Simulation summary

Q: What does vdW-DF-C09 give for Sc5IrIn4 (P4/mmm) (-1% biaxial strain in the (001) plane)?
A: The D(E) averaged from about 0.2 eV below to about 0.2 eV above E_F is 0.865 states/eV per atom.

Q: What does DFT (r2SCAN) give for Co4Ge (C2/c) (in the ferromagnetic phase)?
A: The D(E) averaged from about 0.2 eV below to about 0.2 eV above E_F is 0.625 states/eV per atom, the spin polarization around the Fermi energy is -49.05 % and the highest spin moment of any atom is 1.806 μB.

Task: estimate the BEEF-vdW result for Co2NiCu (P21/m).
Answer: D(E) averaged from about 0.2 eV below to about 0.2 eV above E_F 1.028 states/eV per atom, spin polarization around the Fermi energy -69.91 % and highest spin moment of any atom 1.635 μB

Q: What does rev-vdW-DF2 give for 1T''-VTe2 (sheared by +3.6% between the [100] and [010] axes)?
A: The D(E) averaged from about 0.2 eV below to about 0.2 eV above E_F is 0.573 states/eV per atom, the strain-induced change in total energy is 3.434 meV atom⁻¹ and the shear stress τ is 1.250 GPa.

Q: What does DFT (PBEsol) give for Y2Co5P2 (P4/mmm) (remark: doubtful)?
A: The D(E) averaged from about 0.2 eV below to about 0.2 eV above E_F is 0.646 states/eV per atom.

Task: estimate the MN15-L result for ZrTi2MoZn2 (Cmmm) (+3% uniaxial strain along [001]).
Answer: D(E) averaged from about 0.2 eV below to about 0.2 eV above E_F 0.836 states/eV per atom

Task: estimate the DFT (r2SCAN) result for Ta5Mn3 (P4/mmm) (uniaxial [001] strain of +1.5%).
Answer: D(E) averaged from about 0.2 eV below to about 0.2 eV above E_F 0.316 states/eV per atom, strain-induced change in total energy 3.273 meV atom⁻¹ and uniaxial stress (tension positive) 4.648 GPa

Task: estimate the DFT (r2SCAN) result for Ge7Si2C (R3m) (P = 12 GPa).
Answer: D(E) averaged from about 0.2 eV below to about 0.2 eV above E_F 0.094 states/eV per atom

Task: estimate the rVV10 result for Ru2CoPt4Cu (P4/mmm) (-0.5% equibiaxial strain in (001)).
Answer: D(E) averaged from about 0.2 eV below to about 0.2 eV above E_F 1.125 states/eV per atom, spin polarization around the Fermi energy -15.26 %, highest spin moment of any atom 1.957 μB, MAE per atom (> 0 for easy axis) -0.190 meV atom⁻¹, MAE per unit volume (positive for easy-axis anisotropy) -2.078 MJ/m³ and m_L (most magnetic element) 0.064 μB

Q: What does DFT (r2SCAN) give for CaAuZn2Ge (I4mm)?
A: The D(E) averaged from about 0.2 eV below to about 0.2 eV above E_F is 0.299 states/eV per atom, the isotropic shear modulus μ (Hill approximation) is 31.73 GPa, the Young's modulus (Voigt–Reuss–Hill average) is 83.92 GPa, the elastic stiffness c11 is 132.4 GPa, the elastic stiffness c12 is 28.38 GPa and the elastic stiffness c13 is 65.00 GPa.

Q: What does SCAN give for Cu3Au-type VIr3 (P = 2 GPa)?
A: The D(E) averaged from about 0.2 eV below to about 0.2 eV above E_F is 0.460 states/eV per atom and the Fermi velocity averaged over the Fermi surface is 5.367 10⁵ m/s.

Task: estimate the M06-SX result for LiGa6Al (P4/mmm) (P = 10 GPa).
Answer: D(E) averaged from about 0.2 eV below to about 0.2 eV above E_F 0.254 states/eV per atom

Experiment gives unstrained Fe2B (tetragonal CuAl2-type, I4/mcm) an ordered moment of 1.9 μB (for Fe).
Q: What does TM give for Fe2B (I4/mcm) (-1.2% equibiaxial strain in (001))?
A: The D(E) averaged from about 0.2 eV below to about 0.2 eV above E_F is 0.670 states/eV per atom, the spin polarization around the Fermi energy is -18.33 % and the highest spin moment of any atom is 1.870 μB.

Task: estimate the DFT (LDA) result for Sc3O (P63/mcm).
Answer: D(E) averaged from about 0.2 eV below to about 0.2 eV above E_F 1.029 states/eV per atom

Q: What does DFT (r2SCAN) give for PuSi (Pm-3m)?
A: The D(E) averaged from about 0.2 eV below to about 0.2 eV above E_F is 2.610 states/eV per atom, the Fermi velocity averaged over the Fermi surface is 1.755 10⁵ m/s, the spin polarization around the Fermi energy is 81.86 %, the highest spin moment of any atom is 5.260 μB and the energy difference ΔE with respect to the Pnma phase is 381.9 meV atom⁻¹.

Q: What does AM05 give for Ta4W5 (C2/m)?
A: The D(E) averaged from about 0.2 eV below to about 0.2 eV above E_F is 0.605 states/eV per atom.

Q: What does DFT (r2SCAN) give for Sc2TiN3 (P-3m1)?
A: The D(E) averaged from about 0.2 eV below to about 0.2 eV above E_F is 0.225 states/eV per atom.

Task: estimate the DFT (PBEsol) result for Hf2Si (I4/mcm).
Answer: D(E) averaged from about 0.2 eV below to about 0.2 eV above E_F 0.410 states/eV per atom

Task: estimate the optPBE-vdW result for YNi2 (Fd-3m).
Answer: D(E) averaged from about 0.2 eV below to about 0.2 eV above E_F 0.526 states/eV per atom

Task: estimate the hybrid DFT (HSE06) result for PtFe4Ni3 (C2).
Answer: D(E) averaged from about 0.2 eV below to about 0.2 eV above E_F 0.343 states/eV per atom, spin polarization around the Fermi energy -42.24 % and highest spin moment of any atom 3.360 μB

Q: What does DFT (PBEsol) give for Ti2CuAl4 (R-3m) (keeping the Pt2CuAl4 lattice)?
A: The D(E) averaged from about 0.2 eV below to about 0.2 eV above E_F is 0.555 states/eV per atom.

Q: What does WC give for PtPd2NiGe4 (Pm) (uniaxial [001] strain of +1.5%)?
A: The D(E) averaged from about 0.2 eV below to about 0.2 eV above E_F is 0.316 states/eV per atom, the strain-induced change in total energy is 1.302 meV atom⁻¹ and the uniaxial stress (tension positive) is 1.575 GPa.

Q: What does WC give for K2LaRuO6 (Fm-3m)?
A: The D(E) averaged from about 0.2 eV below to about 0.2 eV above E_F is 0.450 states/eV per atom.

Task: estimate the hybrid DFT (HSE06) result for ScP (Fm-3m) (on the lattice of GaP).
Answer: D(E) averaged from about 0.2 eV below to about 0.2 eV above E_F 0.086 states/eV per atom

Task: estimate the DFT (LDA) result for InAl3As4 (I4/mmm).
Answer: D(E) averaged from about 0.2 eV below to about 0.2 eV above E_F 0.500 states/eV per atom

Task: estimate the WC result for RhNiP (P4/nmm).
Answer: D(E) averaged from about 0.2 eV below to about 0.2 eV above E_F 0.134 states/eV per atom

Task: estimate the MVS result for CuInSn2O6 (R3) (uniaxial [0001] strain of -3%).
Answer: D(E) averaged from about 0.2 eV below to about 0.2 eV above E_F 0.747 states/eV per atom

Q: What does DFT (r2SCAN) give for L10 TiAl (uniaxial [001] strain of +0.5%)?
A: The D(E) averaged from about 0.2 eV below to about 0.2 eV above E_F is 0.792 states/eV per atom, the Fermi velocity averaged over the Fermi surface is 4.098 10⁵ m/s, the strain-induced change in total energy is 0.211 meV atom⁻¹ and the uniaxial stress (tension positive) is 0.725 GPa.

Task: estimate the hybrid DFT (HSE06) result for Hf3Zr3PdSb2 (P-62m).
Answer: D(E) averaged from about 0.2 eV below to about 0.2 eV above E_F 0.409 states/eV per atom

Task: estimate the DFT (PBEsol) result for Mn5Fe2Co3 (P4/mmm) (+2% equibiaxial strain in (100)) (remark: doubtful: the average over energy may be far from the value at the Fermi level itself, and can even change the other way).
Answer: D(E) averaged from about 0.2 eV below to about 0.2 eV above E_F 0.976 states/eV per atom

Task: estimate the mBEEF result for HfV2N (Cmmm).
Answer: D(E) averaged from about 0.2 eV below to about 0.2 eV above E_F 0.932 states/eV per atom and Fermi velocity averaged over the Fermi surface 2.115 10⁵ m/s

Q: What does DFT (r2SCAN) give for Cu3SbS4 (P-43m) (-2% equibiaxial strain in (110))?
A: The D(E) averaged from about 0.2 eV below to about 0.2 eV above E_F is 0.144 states/eV per atom, the strain-induced change in total energy is -0.213 meV atom⁻¹ and the average in-plane stress (tensile positive) is -0.739 GPa.